Compound & Symmetry & System & Theory & Remark & Result & observed \\
\hline
RbClF & I4/mmm, #139 & - & hybrid DFT (HSE06) & - & lowest zone-center optical phonon frequency (negative if imaginary) 46.97 cm-1 & - \\
KNaMg2As2 & P4mm & - & PBEsol on HSE06 bands + SOC & - & orientation-averaged electron mobility at 300 K 258.0 cm2/V·s; basal-plane component of the electron mobility tensor at 300 K 283.2 cm2/V·s; electron mobility parallel to c at 300 K 207.7 cm2/V·s; p-type carrier mobility at 300 K (orientational average) 12.67 cm2/V·s; hole drift mobility μ$_{p}$ (⊥ c, T = 300 K) 18.96 cm2/V·s; mobility of holes in the c direction at 300 K 0.096 cm2/V·s & - \\
AgSb2F12 & P-1 & - & DFT-LDA & - & electronic density of states near the Fermi level (within about 0.4 eV) 0.255 states/eV per atom & - \\
Fe$_{5}$Ge & P$\bar{3}$m1, #164 & - & optPBE-vdW & - & net magnetization 1.76 μB per atom & - \\
SrSnP & P4/nmm, #129 & - & DFT-LDA & doubtful: it includes the strain energy of another functional's geometry & formation enthalpy -0.80 eV/atom & - \\
Rh$_{3}$Sn & Pm$\bar{3}$m, #221 & - & DFT (PBEsol) & - & electronic density of states near the Fermi level (within about 0.2 eV) 1.075 states/eV per atom; Fermi-surface average of v$_{F}$ 3.196 10⁵ m/s; Hill shear modulus 70.97 GPa; Young's modulus (Voigt–Reuss–Hill average) 193.2 GPa; direction-averaged ω$_{p}$ 4.958 eV; bulk resistivity × MFP, directional mean 7.893 10⁻¹⁶ Ω m² & - \\
ScGe2NbO8 & I-4 & - & hybrid DFT (HSE06) & doubtful & electron band mass 2.58 mₑ & - \\
Nb2MoCo & P4/mmm & - & DFT (PBEsol) & - & net magnetization 0.15 μB per atom & - \\
MnFeNiGa & F$\bar{4}$3m, #216 & at 5 GPa & SCAN & - & net magnetization 1.02 μB per atom & MnFeNiGa (F-43m) at ambient pressure: saturation moment per atom = 0.8625 μB (5 K, SQUID magnetometry) \\
BaMgSF$_{2}$ & P4mm, #99 & - & DFT (r2SCAN) & - & formation enthalpy -3.18 eV/atom & - \\
Ru2CuAl3 & Cmmm & - & DFT (PBEsol) & without LO-TO splitting & maximum zone-center phonon frequency (no LO-TO splitting) 391 cm-1 & - \\
ZnBr2 & P42/nmc & - & HLE17 & - & calculated E$_{g}$ 4.08 eV & - \\
AgHg$_{2}$InSe$_{4}$ & I$\bar{4}$2m, #121 & (001) biaxial strain, ε = -1% & r2SCAN+D3(BJ) & - & strain energy 0.649 meV per atom; average in-plane stress (tensile positive) -0.356 GPa & - \\
SnCdS$_{2}$ & P$\bar{3}$m1, #164 & at the lattice parameters of SnHgS$_{2}$ & hybrid DFT (HSE06) & - & calculated E$_{g}$ 0.00 eV & - \\
M-type YTaO$_{4}$ & - & - & hybrid DFT (HSE06) & - & volume per atom 12.2 Å^3/atom & YTaO4 (P2/c): volume = 12.21 Å³/atom (diffraction) \\
Ti3InB4 & Pmmm & on the lattice of Sc3InB4 & r2SCAN+SOC & - & calculated E$_{g}$ 0.00 eV & - \\
CsLaMo$_{2}$O$_{8}$ & P$\bar{3}$m1, #164 & - & DFT (r2SCAN) & doubtful & hole effective mass (harmonic mean over directions) 3.905 mₑ & - \\
BeCdZn$_{2}$S$_{4}$ & R3m, #160 & - & r2SCAN+D3(BJ)-ATM & doubtful: it includes the strain energy of another functional's geometry & formation enthalpy -0.97 eV/atom & - \\
tetragonal KN$_{3}$ & - & -3% axial strain in the [100] direction & DFT (PBEsol) & - & volume per atom 16.0 Å^3/atom & unstrained KN3 (I4/mcm): volume = 16.62 Å³/atom (diffraction) \\
K2Ti2F4BrCl3 & I4mm & - & DFT (PBEsol) & - & formation enthalpy -2.51 eV/atom & - \\
NiCu$_{2}$In & P4/mmm, #123 & - & DFT (PBEsol) & - & lowest zone-center optical phonon frequency (negative if imaginary) 122.4 cm-1; ab-plane electron-phonon resistivity at 300 K 6.958 μΩ·cm; ρ$_{ph}$(300 K) along c 9.435 μΩ·cm; EPC constant λ 0.248; electron mean free path at 300 K 11.27 nm & - \\
Ta$_{3}$AlC$_{2}$ MAX phase & - & +0.5% axial strain in the [1$\bar{1}$00] direction & hybrid DFT (HSE06) & - & electronic density of states near the Fermi level (within about 0.4 eV) 0.124 states/eV per atom; strain energy 0.463 meV per atom; uniaxial stress (tension positive) 2.184 GPa & - \\
CsRb$_{2}$Au$_{3}$Bi$_{2}$ & R$\bar{3}$m, #166 & - & MS0 & - & formation enthalpy -0.42 eV/atom & - \\
LaNi$_{2}$Mg & R$\bar{3}$m, #166 & at the lattice parameters of LaNi$_{2}$In & DFT (PBEsol) & - & ρ(300 K) 27.9 μΩ·cm & - \\
TiAlTa$_{2}$C$_{4}$ & P2/m, #10 & - & vdW-DF2 & - & volume per atom 11.2 Å^3/atom & - \\
SrMnAs & P4/nmm & - & rVV10 & not the ground state & lowest zone-center optical phonon frequency (negative if imaginary) 77.04 cm-1 & - \\
AgCu$_{2}$AsTe$_{4}$ & I$\bar{4}$2m, #121 & - & DFT-LDA & - & electronic density of states near the Fermi level (within about 0.2 eV) 0.295 states/eV per atom & - \\
GaAlN$_{2}$ & P$\bar{4}$m2, #115 & at 10 GPa & PET-MAD-S 1.6+D3(BJ) (machine-learned potential) & - & directionally averaged lattice thermal conductivity κ$_{L}$ at 300 K 143.2 W m-1 K-1; in-plane (⊥ c) lattice thermal conductivity at 300 K 163.1 W m-1 K-1; κ$_{L}$,c(300 K) 103.5 W m-1 K-1; direction-averaged lattice contribution to the thermal conductivity at 300 K with every element isotopically pure 157.0 W m-1 K-1 & - \\
NbZr$_{2}$TiN$_{2}$ & Amm2, #38 & - & DFT (PBEsol) & - & formation enthalpy -1.30 eV/atom & - \\
SrBi$_{2}$SnO$_{6}$ & R3, #146 & at 4 GPa & DFT (r2SCAN) & - & lowest zone-center optical phonon frequency (negative if imaginary) 80.65 cm-1; average high-frequency dielectric constant 5.212; long-wavelength refractive index n$_{∞}$ averaged over polarisation directions 2.283; birefringence (n$_{e}$ − n$_{o}$) -0.087 & - \\
K$_{2}$HgSnSe$_{4}$ & I$\bar{4}$2m, #121 & (001) biaxial strain, ε = +3% & hybrid DFT (HSE06) & - & cell length a 8.437 Å; length of lattice vector c 7.024 Å; mass density 4.738 g/cm³; mean NN distance 2.812 Å; shortest Hg–neighbor distance in the first coordination shell 2.730 Å; longest Hg–neighbour distance in the first coordination sphere 2.730 Å & unstrained K2HgSnSe4 (tetragonal): density = 5.237 g/cm³ (calculated from X-ray cell); unstrained K2HgSnSe4 (I-42m): a = 8.068, c = 6.95 Å (diffraction) \\
InGa$_{2}$AlSb$_{2}$As$_{2}$ & Cm, #8 & - & DD-PBE0 & - & calculated minimum direct energy gap 0.526 eV & - \\